crystal, symmetry, system, method, result, lab value
B2NP, No. 156, "(11-20) slab, 7.2 Å film", DFT-PBE, γ_surf -0.06 J/m2, -
Zn3SO2, Cmc21, "(110) surface, 5.1 Å film", DFT-PBEsol, γ_surf 0.67 J/m2, -
α-SnO, P4/nmm, "Al substituting for Sn, under -0.75% of biaxial strain in the (001) plane, 1 in 16", vdW-DF-C09, DOS near EF (about ±0.4 eV) 0.088 states/eV per atom, -
phosphorus, -, "sheet, under +0.8% of biaxial strain in its plane", vdW-DF-C09, calculated maximum gap around the Fermi energy 0.997 eV; calculated energy gap between occupied and unoccupied states 0.997 eV, -
SnSi4, No. 5, -, HSE06@PBE, calculated bandgap 1.04 eV, -
Sn3Ge3Si4, No. 8, "neutral tin vacancy defect (next to 4 Ge), 30-atom cell", rev-vdW-DF2, calculated energy gap between occupied and unoccupied states 0.000 eV, -
InSe, R3m, "sheet, 1 layer", DFT (LDA), CBM depth below vacuum 4.72 eV, "InSe (layered, R3m): electron affinity 4.45 eV (few layers)"
fcc gold, -, "(110) slab, 13.0 Å film", DFT-PBEsol, DOS near EF (about ±0.2 eV) 0.291 states/eV per atom, -